Computed values

| compound | symmetry | system | theory | volume [Å³ per atom] | experiment |
|---|---|---|---|---|---|
| RbMnVF6 | P312 | - | r²SCAN | 17.2 | - |
| Sc2GeSe4 | Fd-3m | - | SevenNet-0 (machine-learned potential) | 26.6 | - |
| anatase-type zirconia | - | - | HSE | 14.2 | ZrO2 (P21/c): volume = 11.73 Å³/atom (298 K, diffraction) |
| UNi4Zn | F-43m | +2.4% biaxial strain in the (001) plane | r2SCAN+SOC | 13.3 | - |
| Cs3RhCl6 | R-3 | - | GAM | 35.2 | - |
| MnFe5CoNi | Immm | (001) plane strained biaxially by -3% | MEAM (force field) | 11.6 | - |
| MgCoMn2B | P4/mmm | - | PET-OMat-S (machine-learned potential) | 12.6 | - |
| Hf3Co6B3Si2Ge | Fmm2 | -2.25% biaxial strain in the (001) plane | r²SCAN | 11.4 | - |